Simulation summary

orthorhombic Ca₂OF₂ in Cmmm, at 4.5 GPa
functional: r²SCAN
cell volume per atom: 13.5 Å^3/atom

Sc2YInO6 in Cm
functional: SevenNet-0 (machine-learned potential)
cell volume per atom: 13.5 Å^3/atom

trigonal ordered Mg₀.₅Hg₀.₅O in P3m1
functional: PBE
cell volume per atom: 15.0 Å^3/atom

bcc antimony
functional: r2SCAN+D3(BJ)
cell volume per atom: 26.2 Å^3/atom
measured: Sb (R-3m): volume = 30.20 Å³/atom (diffraction)

rhombohedral ordered Si₀.₅Ge₀.₅ in R3̄m
functional: WC
cell volume per atom: 21.7 Å^3/atom

rhombohedral Sr₂CuO₂Br in R3̄m
functional: MACE-MPA-0 (machine-learned potential)
cell volume per atom: 22.7 Å^3/atom
measured: volume = 22.21 Å³/atom (diffraction)

tetragonal Ga₂PN in P4̄m2, at 2 GPa
functional: PET-MAD-S 1.6 (machine-learned potential)
cell volume per atom: 15.2 Å^3/atom

monoclinic YInN₂ in Cm
functional: PBEsol
cell volume per atom: 13.4 Å^3/atom

orthorhombic TaW₃Te₈ in Imm2
functional: rev-vdW-DF2
cell volume per atom: 25.7 Å^3/atom

CuAu-I-type GaAs₀.₅Sb₀.₅, +0.5% uniaxial strain along [001]
functional: PW91
cell volume per atom: 27.3 Å^3/atom

rhombohedral Mg₄CePtAg₂ in R3̄m, -1.5% uniaxial strain along [11-20]
functional: PBEsol
cell volume per atom: 20.4 Å^3/atom

trigonal PbCdS₂ in P3m1, at 3 GPa
functional: SevenNet-l3i5 (machine-learned potential)
cell volume per atom: 28.8 Å^3/atom

MnFe3 in C2/m, +4.5% uniaxial strain along [001]
functional: PBE
cell volume per atom: 11.3 Å^3/atom

rhombohedral CoRu₃Si₈ in R3̄m
functional: PET-OMat-S (machine-learned potential)
cell volume per atom: 14.7 Å^3/atom

Si3GeSn2 in Imm2, -1.6% uniaxial strain along [001]
functional: r²SCAN
cell volume per atom: 24.8 Å^3/atom

Ge2Si5C5 in P3m1, at 0.5 GPa
functional: r2SCAN+rVV10
cell volume per atom: 12.4 Å^3/atom

delta-Pd₂Al₃ in P3̄m1
functional: PBE
cell volume per atom: 16.4 Å^3/atom

monoclinic In₂GaAlO₆ in Cm, -1% biaxial strain in the (001) plane
functional: PBEsol
cell volume per atom: 11.4 Å^3/atom

RbAgBrI in R3m
functional: PBE
cell volume per atom: 36.1 Å^3/atom

cubic Ca₂TiRuO₆ in Fm3̄m
functional: PBE
cell volume per atom: 11.8 Å^3/atom

tetragonal RbCuInN₂ in P4̄m2
functional: PET-OMat-S (machine-learned potential)
cell volume per atom: 20.3 Å^3/atom

BC8 germanium
functional: GFN1-xTB (tight binding)
cell volume per atom: 22.6 Å^3/atom
measured: Ge (Fd-3m): volume = 22.64 Å³/atom (298 K, diffraction)

orthorhombic PtMgPb in Imma
functional: PET-OMAD-S (machine-learned potential)
cell volume per atom: 20.3 Å^3/atom

tetragonal cupric oxide (CuO) in P4₂/mmc
functional: PBEsol
cell volume per atom: 10.7 Å^3/atom
measured: CuO (C2/c): volume = 10.13 Å³/atom (diffraction)

hexagonal Ag₃Cd in P6₃/mmc
functional: MACE-MPA-0 (machine-learned potential)
cell volume per atom: 18.7 Å^3/atom

orthorhombic Sn₂SbS₂I₃ in Cmcm
functional: rev-vdW-DF2
cell volume per atom: 30.2 Å^3/atom

Ta3Si in P42/n, +0.8% uniaxial strain along [001]
functional: PET-OMAD-S (machine-learned potential)
cell volume per atom: 16.6 Å^3/atom

orthorhombic Hf₃SiO₈ in Cmmm
functional: PBE
cell volume per atom: 11.3 Å^3/atom

H3TeCCl3 in P21/c, +1% uniaxial strain along [010]
functional: PET-MAD-S 1.6+D3(BJ) (machine-learned potential)
cell volume per atom: 18.9 Å^3/atom
measured: unstrained H3TeCCl3 (P21/c): volume = 18.84 Å³/atom (diffraction)

trigonal ordered CdS₀.₆₂₅Se₀.₃₇₅ in P3m1
functional: PET-OMat-S (machine-learned potential)
cell volume per atom: 27.5 Å^3/atom

Ho5NiPb3 in P63/mcm
functional: PBE
cell volume per atom: 26.7 Å^3/atom

tetragonal ordered Zr₀.₅Hf₀.₅O₂ in P4̄m2
functional: WC
cell volume per atom: 11.0 Å^3/atom